Simulation summary

Experiment gives CuPN2 (I-42d) a = 4.503, c = 7.616 Å (powder X-ray diffraction). CuPN2 (space group I-42d) was studied in hybrid DFT (HSE06), where its a equals 4.483 angstrom, its cell parameter along the c axis equals 7.620 angstrom, its ρ$_{calc}$ equals 5.315 g cm⁻³, its mean nearest-neighbour (NN) spacing equals 1.757 angstrom, its minimum first-shell coordination distance d$_{min}$ of N equals 1.637 angstrom and its maximum distance from N to its first-shell neighbors equals 1.637 angstrom.
In the lab, GaSb (F-43m) shows a bulk modulus of 57 GPa (zincblende). zinc-blende gallium antimonide was studied in DFT (LDA), where its compression modulus equals 56 GPa.
CrRh2Sn (space group Fm-3m) was studied in MACE-MPA-0 (machine-learned potential), where its enthalpy of formation equals -0.29 eV atom⁻¹.
GaAs$_5$ (space group Cc, monoclinic) (under an applied pressure of 8 GPa) was studied in optB88-vdW, where its DOS within ~0.4 eV of E$_F$ equals 0.322 states/eV per atom.
Within MS2, BaLaFeNbO$_6$ (space group I-4, tetragonal) (remark: doubtful) is found to have an enthalpy of formation of -2.82 eV atom⁻¹.
Within DFT (r2SCAN), Na$_2$ScH$_5$ (space group P4/mmm, tetragonal) is found to have an enthalpy of formation of -0.20 eV atom⁻¹.
K$_2$AuCuTe$_2$ (space group C2/m, monoclinic) was studied in DFT (LDA), where its enthalpy of formation equals -0.45 eV atom⁻¹.
Within DFT-PBEsol, W$_2$Nb$_3$C$_5$ (space group R-3m, rhombohedral) is found to have an enthalpy of formation of -0.31 eV atom⁻¹.
Within DFT (r2SCAN), Sn$_2$CrTe$_2$F$_2$ (space group P-4m2, tetragonal) (biaxially strained by +4.5% in the (001) plane) (remark: not the ground state) is found to have a computed electronic band gap of 0.00 eV.
Within revM11, Y$_3$ScO$_6$ (space group R3, rhombohedral) (uniaxially strained by -0.8% along [0001]) is found to have a computed electronic band gap of 11.55 eV.
V$_2$MoO$_8$ (space group Cmm2, orthorhombic) (biaxially strained by +2% in the (010) plane) was studied in DFT-PBEsol, where its computed minimum direct energy gap equals 1.211 eV.
W$_5$TaNi$_2$ (space group P-4m2, tetragonal) was studied in DFT-PBEsol, where its V/N equals 14.7 A^3/atom.
Within SevenNet-l3i5 (machine-learned potential), Fe$_2$NiRhGe$_8$ (space group Immm, orthorhombic) (remark: without LO-TO splitting) is found to have a top zone-centre optical mode of 314 cm⁻¹.
Within PBEsol+DMFT, TiAgAl$_3$ (space group P3m1, trigonal) is found to have a largest long-lived d-shell local moment in the paramagnetic state of 0.284 μ_B, a largest instantaneous d-shell magnetic moment of 1.712 μ_B and a quasiparticle mass enhancement of 1.173.
Within DFT-PBEsol, SrRu$_2$Ga$_5$ (space group Immm, orthorhombic) is found to have a DOS within ~0.2 eV of E$_F$ of 0.493 states/eV per atom, a Hill-averaged shear modulus G$_H$ of 32.02 GPa, a Young's modulus (Voigt–Reuss–Hill average) of 84.55 GPa, a polycrystalline Poisson's ratio ν (Hill average) of 0.320, a longitudinal wave speed c$_L$ in a polycrystal of 4.075 km s⁻¹ and a polycrystalline transverse sound velocity of 2.095 km s⁻¹.
Within PET-MAD-S 1.6 (machine-learned potential), Cu$_2$Au$_2$Sn (space group P3m1, trigonal) is found to have a c$_{11}$ of 120.0 GPa, a c$_{12}$ of 114.3 GPa, a c$_{13}$ of 76.65 GPa, a c$_{33}$ of 180.9 GPa and a c$_{44}$ of 20.64 GPa.
SrMoW$_5$S$_8$ (space group P1, triclinic) (under an applied pressure of 15 GPa) was studied in DFT (r2SCAN), where its maximum distance from Sr to its first-shell neighbors equals 2.909 angstrom and its relative volume variation equals -14.04 %.
Ru$_2$NiCu$_5$ (space group P3m1, trigonal) was studied in PBEsol+SOC, where its DOS within ~0.2 eV of E$_F$ equals 0.842 states/eV per atom.
Within AM05, MgVO$_3$ (space group Cmcm, orthorhombic) is found to have a net magnetic moment μ of 0.20 μ_B/atom.
Within PET-OMat-S (machine-learned potential), Ta$_7$Mo (space group R-3m, rhombohedral) is found to have a Hill-averaged shear modulus G$_H$ of 37.23 GPa, a Young's modulus (Voigt–Reuss–Hill average) of 104.9 GPa, a c$_{11}$ of 237.7 GPa, a c$_{12}$ of 171.1 GPa, a c$_{13}$ of 164.7 GPa and a c$_{33}$ of 245.8 GPa.
Within DFT (r2SCAN), FrK$_2$AgAu$_2$P$_2$ (space group C2/m, monoclinic) is found to have an absorption edge at α = 10 μm⁻¹ of 1.897 eV, an optical reflectivity at a wavelength of 589 nm of 31.85 %, a refractive index at 589 nm of 3.450, a k (589 nm) of 0.667, a refractive index at 193 nm of 1.296 and a k (193 nm) of 1.111.
Within HSE12s, δ-tungsten carbide is found to have a DOS within ~0.2 eV of E$_F$ of 0.092 states/eV per atom.
Hf$_2$VIn (space group P4/mmm, tetragonal) (biaxially strained by +1% in the (001) plane) was studied in optB88-vdW, where its computed electronic band gap equals 0.00 eV.
KMn2Br7 (space group Cmmm) was studied in DFT (LDA) (remark: not the ground state), where its net magnetic moment μ equals 0.80 μ_B/atom.